Simulation summary

Calculations on Cu1 In5 Lu6 O18 (Cm, No. 8) with r2SCANh yield a mean atomic volume of 13.1 Å³/atom.
With r2SCAN, we obtain for CuCdVO4 (Cmcm) a mean atomic volume of 12.5 Å³/atom. In the lab, it shows a volume of 12.72 Å³/atom (diffraction).
Calculations on O6 Sc4 Sr1 (Cmcm, No. 63) with r2SCAN yield a mean atomic volume of 12.1 Å³/atom.
With r2SCAN+rVV10, we obtain for Li<sub>2</sub>GeO<sub>3</sub> (lithium metagermanate) (Cmc2<sub>1</sub>, No. 36) a mean atomic volume of 10.4 Å³/atom. Measurements on it find a volume of 10.66 Å³/atom (diffraction).
Calculations on spinel sodium tungstate with r2SCAN+rVV10 yield a mean atomic volume of 13.2 Å³/atom. In the lab, it shows a volume of 13.59 Å³/atom (298 K, diffraction).
With r2SCAN, we obtain for Y2Te5 (P4/nmm) a mean atomic volume of 31.0 Å³/atom.
Calculations on Pt3 Sb1 Sn2 (Cmcm, No. 63) with r2SCAN yield a mean atomic volume of 20.4 Å³/atom.
With r2SCAN, we obtain for Ca2 K3 O6 Ta1 (C2/m, No. 12) a mean atomic volume of 14.9 Å³/atom.
Calculations on Ba7 Bi1 O16 (P1, No. 1) with PBE0 yield a mean atomic volume of 17.4 Å³/atom.
Calculations on Br2 O1 Y2 (P-3m1, No. 164) with r2SCAN+rVV10 yield a mean atomic volume of 22.0 Å³/atom.
Calculations on Th2PdSi3 (Fmmm) with r2SCAN+rVV10 yield a mean atomic volume of 20.7 Å³/atom.
With r2SCAN+rVV10, we obtain for N8 Sc5 Zr3 (R-3m, No. 166) a mean atomic volume of 11.6 Å³/atom.
With r2SCAN+rVV10, we obtain for α″-cadmium arsenide (P4<sub>2</sub>/nmc, No. 137) a mean atomic volume of 25.6 Å³/atom. In the lab, Cd3As2 (I41/acd) shows a volume of 25.36 Å³/atom (100 K, diffraction).
With HSE06, we obtain for chrysoberyl (beryllium aluminate) a mean atomic volume of 8.1 Å³/atom. When BeAl2O4 (Pnma) is measured, the volume is 8.14 Å³/atom (diffraction).
Calculations on Ge1 S2 Sc4 (Cmcm, No. 63) with r2SCAN+rVV10 yield a mean atomic volume of 19.2 Å³/atom.
Calculations on Ba2 Se3 Zn1 (Pnma, No. 62) with r2SCAN+rVV10 yield a mean atomic volume of 29.5 Å³/atom.
Calculations on Ag4 Pd3 (R-3m, No. 166) with r2SCAN yield a mean atomic volume of 16.1 Å³/atom.
Calculations on La10 O3 Sn4 (I4/mmm, No. 139) with r2SCAN yield a mean atomic volume of 27.5 Å³/atom.
Calculations on C4 Os1 Sc3 (Immm, No. 71) with r2SCAN yield a mean atomic volume of 11.5 Å³/atom. When it is measured, the volume is 11.51 Å³/atom (293 K, diffraction).
Calculations on Ca7 N6 Sn1 (Ibam, No. 72) with HSE06 yield a mean atomic volume of 16.9 Å³/atom.
Calculations on forsterite (Mg2SiO4) (Pnma) with r2SCAN0 yield a mean atomic volume of 10.1 Å³/atom. Experiment gives it a volume of 10.37 Å³/atom (diffraction).
Calculations on Al4 Er2 Os1 Si2 (I4/mmm, No. 139) with r2SCAN yield a mean atomic volume of 18.6 Å³/atom.
Calculations on Co5 Fe4 (I4/mmm, No. 139) with r2SCAN+rVV10 yield a mean atomic volume of 11.2 Å³/atom.
With r2SCAN+U, we obtain for Ba7 F34 Fe7 (C2/m, No. 12) a mean atomic volume of 15.2 Å³/atom.